RbBaCl3 (R-3) by HSE06 => volume 40.2 Å³/atom
Ag2Cr3TaS8 (R-3m, rhombohedral), spin-parallel state by PBEsol => volume 18.4 Å³/atom
Ba3NiO4 (R-3c), +2% uniaxial strain along [0001] by PBEsol => volume 18.0 Å³/atom
gray As (R-3m, rhombohedral), at a pressure of 2 GPa by r²SCAN+D3(BJ) => volume 20.6 Å³/atom; vs measured: As (R-3m) at ambient pressure: volume 21.33 Å³/atom (78 K, diffraction)
Pb3Cu2Zn2P4 (P-3m1, trigonal) by PET-OMat-S (machine-learned potential) => volume 20.6 Å³/atom
Sr3TiSiO7 (I4mm, tetragonal) by r²SCAN => volume 12.1 Å³/atom
LaAgZn2 (Fm-3m, cubic) by rSCAN => volume 20.7 Å³/atom
PbO2 (Pnma, orthorhombic) by SevenNet-l3i5 (machine-learned potential) => volume 14.0 Å³/atom; vs measured: PbO2 (P42/mnm): volume 13.88 Å³/atom (diffraction)
ordered Hf0.5Zr0.25Ti0.25O2 (C2/m, monoclinic), (001) in-plane biaxial strain of +1% by r²SCAN => volume 12.1 Å³/atom
Cr8Ir (I4/mmm, tetragonal), uniaxial strain ∥ [001]: -3% by PET-OMat-S (machine-learned potential) => volume 11.8 Å³/atom
HfTaNbWSi2 (Cm, monoclinic) by PBEsol => volume 16.0 Å³/atom
Ti2CrIr2CuGa2 (P-4m2, tetragonal), uniaxial strain ∥ [100]: +1% by PBEsol => volume 13.7 Å³/atom